calcium iron oxide Ca3FeO4 in Pm-3m by DFT-PBEsol -> magnetic moment 0.5 Bohr magnetons per atom
InSn3 intermetallic in I4/mmm by DFT-HSE06 (remark: doubtful: it includes the strain energy of another functional's geometry) -> formation energy per atom 0.1 eV per atom
YLaBC2(100) surface in I4mm, 5.6 Å slab by r2SCAN+SOC (remark: doubtful: the cell's symmetry or starting geometry may have kept it from a lower structure) -> surface energy per unit area 1.6 J/m^2
Sn2CdMgPb2Se6 in C2 by DFT-HSE06 -> density 6.642 g/cm^3, mean nearest-neighbour distance 2.850 Å, lattice parameter along the a axis 7.315 Å, lattice parameter b 12.61 Å, cell parameter along the c axis 7.317 Å, lattice angle β of the conventional cell 110.8 deg
C-type lutetium pyrosilicate, Nb_Si defect, 1 in every 6 substituted by WC -> net spin magnetic moment per cell 1 μ_B, largest local spin magnetic moment μ_spin 0.651 μ_B
Be2GeSiAs2P2 in P1 by DFT-PBEsol -> B0 86 GPa
MoAl intermetallic in Fd-3m, Zn_Al defect, 1 in every 16 substituted by DFT-HSE06 -> average DOS within approximately ±0.4 eV of the Fermi level 0.306 states/eV per atom
BiSb3SeTe5 in Cm, 2D slab, N = 2 layers by r2SCAN+D3(BJ) (remark: doubtful) -> VBM depth below vacuum 4.8 eV
PtNi2Al3 intermetallic in P4/mmm, Pb_Al defect (14-fold site), 1 in every 12 substituted by PET-MAD-S 1.6 (machine-learned potential) -> substitution energy 2.9 eV
BaIrIn2 in Cmcm, (001) surface, 4.0 Å film by MACE-MPA-0 (machine-learned potential) -> surface energy per unit area 0.7 J/m^2
β-silver aluminate, Y_Ag defect, 1 in every 8 substituted by r2SCAN+D3(BJ) (remark: doubtful) -> theoretical largest spacing between adjacent energy levels near the Fermi level 0.833 eV [lab value: AgAlO2 (Pna21): optical gap = 2.95 eV (at an unstated temperature, on a powder)]
lanthanum copper phosphide LaCu3P2 in C2/m, (100)-oriented surface, 6.6 Å slab by DFT-PBEsol -> surface energy per unit area 1.5 J/m^2
Co4Pt5Ni intermetallic in P4/mmm by GAM -> average DOS within approximately ±0.2 eV of the Fermi level 1.128 states/eV per atom, spin polarisation in the vicinity of the Fermi level -72.22 %, largest local spin magnetic moment μ_spin 2.099 μ_B
Be2Hf intermetallic in P6/mmm, (11-20)-oriented surface, 7.5 Å slab by DFT-r2SCAN -> mean nearest-neighbour distance 2.322 Å, extent of the slab's atomic coordinates along the surface normal 5.584 Å, minimum nearest-neighbour distance 2.151 Å
TaNi5 intermetallic in Cmmm by WC -> average DOS within approximately ±0.4 eV of the Fermi level 0.899 states/eV per atom
Y2Rh2Zn intermetallic in C2/c by PET-OMat-S (machine-learned potential) (remark: without LO-TO splitting) -> highest phonon wavenumber at q = 0 (without LO–TO splitting) 221 cm-1